Co2(CN2)N [P-4m2, no. 115] by r2SCAN → highest magnetic moment on any atom 1.97 μ_B, μ_0M_s 0.00 T, modulus of the electron spin polarization P(EF) 0.00 %, magnetic energy difference ΔE = E_other − EFM (lowest-energy other order) -196 meV per magnetic atom
CuFeO(AsO4) [Pnma, no. 62] by HSE06 → calculated direct band gap 3.70 eV, calculated band gap in the presence of spin-orbit coupling 3.68 eV
Mn2Fe5 [P-1, no. 2] by r2SCAN → formation enthalpy 0.11 eV/atom
Ba6Cu2Nb5O21 [P2/m, no. 10] by r2SCAN → highest magnetic moment on any atom 0.61 μ_B, μ_0M_s 0.00 T, magnetic energy difference ΔE = E_other − EFM (lowest-energy other order) -50.2 meV per magnetic atom
SrNbVO6 [Pna21] by r2SCAN → calculated direct band gap 3.36 eV
CdBe2O3 [Pca21, no. 29] by r2SCAN → magnetization M 0.00 μB/atom
CoGaAl2 [C2/m, no. 12] by r2SCAN → magnetization M 0.00 μB/atom
Gd2W2O9 [P21/c, no. 14] by r2SCAN → atomic volume 12.4 Å3/atom
VNiSb [Pnma, no. 62] by r2SCAN → magnetization M 0.00 μB/atom
SrCoPd [P21/m, no. 11] by r2SCAN (remark: the magnetic order is undecided) → highest magnetic moment on any atom 2.08 μ_B, modulus of the electron spin polarization P(EF) 51 %
half-Heusler LiCdP by r2SCAN → density 4.42 g/cm³, signed distance to the hull of all other phases (positive above) -83 meV per atom, atomisation energy per atom 2.58 eV/atom
CuGaSi2N4 [Pc, no. 7] by r2SCAN → atomic volume 10.1 Å3/atom
Cr6Se2S7 [Cc] by HSE06 → calculated energy band gap 0.00 eV
Cr2Si [Pnma] by r2SCAN+rVV10 → density 5.57 g/cm³, atomisation energy per atom 4.22 eV/atom, N(EF) 0.50 per eV per atom
CdZnSnSb2Se [P3m1, no. 156] by r2SCAN+rVV10 → formation enthalpy -0.25 eV/atom
TiNbFe2Ru2Sn2 [P-4m2] by r2SCAN → shear modulus G 69 GPa, Young's modulus of elasticity 183 GPa
LiMg2CoFeS5 [P1] by r2SCAN → density 2.65 g/cm³, signed distance to the hull of all other phases (positive above) 60 meV per atom, atomisation energy per atom 4.01 eV/atom
LiMnCoGe [F-43m, no. 216] by r2SCAN → formation enthalpy -0.19 eV/atom
Y7Zn2H10(107) surface [I4/mmm, no. 139] by r2SCAN → surface energy σ 1.09 J/m^2
V3O4 [P2/c, no. 13] by r2SCAN → Li insertion capacity 61 mAh/g, strain ε_max after filling with Li 1.0 %
Pd2CoSi(100) surface [Pnma, no. 62] by r2SCAN → surface energy σ 1.57 J/m^2
MnRu2O6 [P42/mnm] by r2SCAN → highest magnetic moment on any atom 2.54 μ_B, μ_0M_s 0.00 T
Li5BiO [Pna21, no. 33] by r2SCAN+rVV10 → magnetization M 0.00 μB/atom
Be3B14 [R3m] by SCAN (remark: the magnetic order is undecided) → highest magnetic moment on any atom 0.09 μ_B, μ_0M_s 0.05 T, modulus of the electron spin polarization P(EF) 7 %
MnBr2 [P-3m1] by r2SCAN+U+rVV10 → calculated energy band gap 3.51 eV; vs observed: MnBr2 (P-3m1): band gap 5.1 eV (film, 2 layers, 1.7 K, scanning tunnelling spectroscopy)
VCrGe2 [C2/m, no. 12] by r2SCAN → density 6.48 g/cm³, signed distance to the hull of all other phases (positive above) 82 meV per atom, atomisation energy per atom 4.07 eV/atom, N(EF) 0.28 per eV per atom
Hg2Cd3Se5 [Imm2, no. 44] by r2SCAN+rVV10 → formation enthalpy -0.52 eV/atom
In2Ti2VS6 [P-31m] by r2SCAN → highest magnetic moment on any atom 1.87 μ_B, μ_0M_s 0.00 T, modulus of the electron spin polarization P(EF) 0.00 %, magnetic energy difference ΔE = E_other − EFM (lowest-energy other order) -41 meV per magnetic atom
In4WO5 [P21, no. 4] by r2SCAN → density 7.15 g/cm³, signed distance to the hull of all other phases (positive above) 69 meV per atom, atomisation energy per atom 4.67 eV/atom, N(EF) 0.07 per eV per atom
Sr4Rh2Se5F4 [Pc, no. 7], spin polarisation off by r2SCAN → atomic volume 21.2 Å3/atom
RbFeSiO4 [P63, no. 173] by r2SCAN+U → shear modulus G 29 GPa, Young's modulus of elasticity 75 GPa
Mn7Al19(01-11) surface [P-3m1, no. 164] by r2SCAN → surface energy σ 1.46 J/m^2